Calculated properties

monoclinic SrSi7N10 (space group Pc) by hybrid DFT (HSE06) → calculated band gap 5.35 eV
monoclinic SrLaMnSbO6 (space group P21) by hybrid DFT (HSE06) → calculated band gap 3.04 eV
CoAl2O4 (space group Fd-3m) by hybrid DFT (HSE06) → calculated band gap 5.10 eV [measured: CoAl2O4 (Fd-3m): band gap = 3.9 eV (powder, nanostructure, diffuse reflectance)]
tetragonal Cu2InAlS4 (space group I-4) by hybrid DFT (HSE06) → calculated band gap 2.11 eV